DFT results

With PBE, we obtain for BaK2S2 (P-3m1) (remark: doubtful) a hole mass (harmonic mean over directions) of 2.756 m_e. Calculations on CoPtNi2Si4 (P21/m) (+0.8% biaxial strain in the (001) plane) with GFN1-xTB (tight binding) (remark: doubtful: it relaxed to a cell whose proportions differ from the given one's by over 8%) yield a volume of 14 Å³ per atom. Calculations on Fe3Au3O8 (R32) with PET-OMat-S (machine-learned potential) yield a lowest optical phonon at the zone centre (negative if imaginary) of -107.4 cm⁻¹. Calculations on AgCu3Ni2Sn2 (Amm2) (-3% biaxial strain in the (010) plane) with optB86b-vdW yield a density of states within about 0.2 eV of the Fermi level of 0.444 states/eV per atom. With PET-MAD-S 1.6 (machine-learned potential), we obtain for cubic SnSi3C4 (P-43m, No. 215) (+1% [111] uniaxial strain, lateral dimensions fixed) a lowest optical phonon at the zone centre (negative if imaginary) of 231.7 cm⁻¹. With PBE, we obtain for 2H-AgInO2 (biaxially strained by -1% in the (0001) plane) a lowest optical phonon at the zone centre (negative if imaginary) of 29.69 cm⁻¹. Calculations on double perovskite Cs2AgInF6 (Fm-3m) with GW (G0W0@PBE) yield a calculated band gap of 4.7 eV. Calculations on orthorhombic IrNiGeSi (Pmc21, No. 26) with PBEsol yield a volume of 14 Å³ per atom. Calculations on orthorhombic Mg5ZnO6 (Cmmm, No. 65) with r2SCAN yield a calculated band gap of 3.6 eV. With PBE, we obtain for Ti2IrNiSi2 (P21/m) (+1.5% uniaxial strain along [001]) a volume of 14 Å³ per atom. With PBEsol, we obtain for Zr2VRu3Si3 (Amm2) a volume of 15 Å³ per atom. With PBEsol, we obtain for Pb2SnS2Se (Imm2) (-1.5% biaxial strain in the (001) plane) a volume of 25 Å³ per atom. With PBEsol, we obtain for rhombohedral Ge3Si3N8 (R3, No. 146) (biaxially strained by +2% in the (10-10) plane, cell otherwise fixed) a mean distance to the nearest neighbour of 1.784 Å, a shortest distance from N to its first shell of neighbours of 1.751 Å and a longest distance from N to its first shell of neighbours of 1.890 Å. Calculations on zinc-blende ZnS (shear strain of +1.5% between the [001] and [110] directions) with Stillinger-Weber (force field) (remark: without LO-TO splitting) yield a top optical phonon of 474 cm⁻¹. When unstrained ZnS (F-43m) is measured, the highest zone-centre phonon is 277 cm⁻¹ (Raman scattering at room temperature). With SevenNet-0 (machine-learned potential), we obtain for hexagonal Ti3Co3Ge2Si (P-6, No. 174) an energy of formation of -0.7 eV per atom. With PET-OMAD-S (machine-learned potential), we obtain for trigonal ZrNb2N3 (P-3m1, No. 164) an energy of formation of -1.4 eV per atom. With PBE, we obtain for CdZnO2 (R3m) a lattice constant a of 3.428 Å, a lattice constant c of 17.23 Å, a density of 5.963 g/cm³ and a mean distance to the nearest neighbour of 2.049 Å. With PBE+D3, we obtain for monoclinic Zn3GeO4 (Cm, No. 8) (P = 2 GPa) a volume of 13 Å³ per atom. With PBE, we obtain for tetragonal NaMnSb (P4/nmm, No. 129) (remark: not the ground state) a density of 4.530 g/cm³, a mean distance to the nearest neighbour of 2.919 Å, a lattice constant a of 4.424 Å, a lattice constant c of 7.480 Å and a mean distance from the Sb site to its 4 nearest neighbours of 2.743 Å. Experimentally, it has a density of 4.39 g/cm³ (Cu2Sb type, measured density) and a = 4.478, c = 7.555 Å (neutron powder diffraction). With LDA, we obtain for trigonal LaYO3 (P-3m1, No. 164) (biaxially strained by +1.6% in the (0001) plane, cell otherwise fixed) a mean electron mass of 1.04 electron masses. Calculations on monoclinic SnMoS4 (Cm, No. 8) with PBE+D3(BJ) yield a volume of 20 Å³ per atom. With PBEsol, we obtain for rhombohedral Mg3ZnSn2O8 (R-3m, No. 166) (+1.6% [0001] uniaxial strain, lateral dimensions fixed) a mean distance to the nearest neighbour of 2.017 Å, a shortest distance from O to its first shell of neighbours of 1.985 Å and a longest distance from O to its first shell of neighbours of 2.111 Å. Calculations on zeta-Nb4C3 (ε_[11-20] = -0.5%, uniaxial) with PBEsol (remark: doubtful: the cells may differ in a second way, such as a distortion that only some of them made, so their differences needn't come from the stated change) yield a density of states within about 0.2 eV of the Fermi level of 0.347 states/eV per atom, an energy relative to the unstrained cell of -0.728 meV/atom and a uniaxial stress, positive in tension of -1.193 GPa. With PBE, we obtain for tetragonal ScTaFeCo (P4mm, No. 99) a net moment of 0.3 μB per atom.